r2SCAN run on GaSb-I finished: theoretical minimum direct band gap = 0.390 eV; vs observed: band gap = 0.72 eV (sphalerite)
GW (G0W0@PBE) run on hexagonal RbPb2PBr2 in P-6m2, #187, biaxially strained by +1% in the (0001) plane finished: theoretical minimum direct band gap = 0.557 eV
HSEsol run on tetragonal ordered Cd0.2Zn0.8Se in I-4m2, #119, biaxially strained by +2.4% in the (001) plane finished: theoretical minimum direct band gap = 1.730 eV; vs observed: Cd0.2Zn0.8Se (alloy, zincblende, F-43m): band gap = 2.37 eV (film, 300 K, spectroscopic ellipsometry)
GW (G0W0@PBE) run on trigonal MgZn2O3 in P-3m1, #164, biaxially strained by +1.5% in the (0001) plane finished: theoretical minimum direct band gap = 3.284 eV; vs observed: MgZn2O3 (alloy, P63mc): band gap = 3.99 eV (film, optical transmission)
PBEsol run on cubic perovskite PbTiO3 finished: theoretical minimum direct band gap = 1.575 eV
PBEsol run on Bi3SbTe6, 2D form, biaxially strained in plane by +2% finished: theoretical minimum direct band gap = 1.077 eV
PBEsol run on trigonal ordered PbGe0.5Si0.5O4 in P3m1, #156, same cell size and shape as Sn2GeSiO8 finished: theoretical minimum direct band gap = 0.438 eV
HSE06@PBE run on MgGeO3 in C2/m, +1.5% biaxial strain in the (001) plane finished: theoretical minimum direct band gap = 4.325 eV; vs observed: unstrained MgGeO3 (Pbca): optical gap = 5.68 eV (polycrystal, 295 K, diffuse reflectance)
LDA run on cubic Na3AsS4 in P-43m, #215 finished: theoretical minimum direct band gap = 2.624 eV
HSE06@PBE run on trigonal KAuSeO6 in P312, #149, pressure: 12 GPa finished: theoretical minimum direct band gap = 3.209 eV
rSCAN run on Y2Sc3N5 in I4/mmm finished: theoretical minimum direct band gap = 0.477 eV
r2SCAN run on α-cristobalite SiO2, +2.4% (001) biaxial strain, out-of-plane dimension fixed finished: theoretical minimum direct band gap = 6.011 eV; vs observed: unstrained SiO2 (P42/mnm): optical gap = 8.75 eV (single crystal, 290 K, optical absorption threshold)
PBEsol run on monoclinic InGa3Al2N6 in Cm, #8, uniaxial strain ε = +1% along [010] finished: theoretical minimum direct band gap = 1.771 eV
mBJ run on rhombohedral KYS2 in R-3m, #166, +3% axial strain along [1-100] at fixed cross-section finished: theoretical minimum direct band gap = 4.021 eV
HSE06@PBE run on rhombohedral Rb4CdAsP in R3m, #160, same cell size and shape as K4CdAsP finished: theoretical minimum direct band gap = 1.590 eV
GFN1-xTB (tight binding) run on tetragonal Ag3Br2I in I4/mmm, #139 finished: theoretical minimum direct band gap = 2.891 eV